Calculated properties

[DFT (PBE)] tetragonal Lu₃BiPd₂N₃ (P4/mmm, no. 123): mean atomic volume = 15 Å3/atom
[r2SCAN+rVV10] trigonal Sc₅VC₄F₄ (P3m1, no. 156): mean atomic volume = 12 Å3/atom
[DFT (PBE)] trigonal Pu₄Ru₃Hg₂ (P3̄m1, no. 164): mean atomic volume = 21 Å3/atom
[r2SCAN meta-GGA] rhombohedral LiNi₂ZnH₆ (R3, no. 146): mean atomic volume = 7 Å3/atom
[r2SCAN+rVV10] monoclinic Tl₂WO₂F₄ (C2, no. 5): mean atomic volume = 16 Å3/atom
[r2SCAN+rVV10] NaSbSe2 (Cc): mean atomic volume = 27 Å3/atom
[r2SCAN meta-GGA] Al2VO4(PO4) (P21212): mean atomic volume = 16 Å3/atom
[r2SCAN+rVV10] orthorhombic GdPtCu₂Zn₂ (C222₁, no. 20): mean atomic volume = 15 Å3/atom
[r2SCAN meta-GGA] cubic perovskite LaScO₃ (Pm3̄m, no. 221): mean atomic volume = 13 Å3/atom; vs measured: LaScO3 (Pnma): volume 13.31 Å³/atom (diffraction)
[r2SCAN+rVV10] tetragonal CuFeI₄ (I4̄2m, no. 121): mean atomic volume = 34 Å3/atom
[DFT (PBE)] Li2Ca2La2Te5 (Imm2): mean atomic volume = 30 Å3/atom
[r2SCAN meta-GGA] cubic LaPt₃ (Pm3̄m, no. 221): mean atomic volume = 19 Å3/atom; vs measured: volume 16.91 Å³/atom (diffraction)
[r2SCAN meta-GGA] orthorhombic CaAu₃Ge₂ (Imma, no. 74): mean atomic volume = 20 Å3/atom
[r2SCAN meta-GGA] Ba5PdCdPb (Fmmm): mean atomic volume = 41 Å3/atom
[DFT (PBE)] L10 MnNi (P4/mmm): mean atomic volume = 12 Å3/atom; vs measured: volume 11.89 Å³/atom (diffraction)
[r2SCAN meta-GGA] orthorhombic Ta₅Nb₆Re₃Os₄ (Cmmm, no. 65): mean atomic volume = 16 Å3/atom
[HSE06 hybrid DFT] orthorhombic CsLuCdTe₃ (Cmcm, no. 63): mean atomic volume = 38 Å3/atom; vs measured: volume 36.40 Å³/atom (293 K, diffraction)
[r2SCAN meta-GGA] hexagonal YbAcBe₂Si₂ (P6₃/mmc, no. 194): mean atomic volume = 20 Å3/atom
[r2SCAN+rVV10] PbCuF3 (P63): mean atomic volume = 14 Å3/atom
[r2SCAN+U] KLiMn2Si4O12 (C2/m): mean atomic volume = 12 Å3/atom; vs measured: volume 11.74 Å³/atom (diffraction)
[r2SCAN+U] trigonal NaFe₂F₆ (P312, no. 149): mean atomic volume = 13 Å3/atom
[r2SCAN meta-GGA] hexagonal GdPdAs (P6₃mc, no. 186): mean atomic volume = 20 Å3/atom
[DFT (PBE)] Heusler Pd₂TiSn (Fm3̄m, no. 225): mean atomic volume = 17 Å3/atom
[r2SCAN meta-GGA] hexagonal AuGa (P6₃/mmc, no. 194): mean atomic volume = 19 Å3/atom; vs measured: AuGa (Pnma): volume 17.14 Å³/atom (diffraction)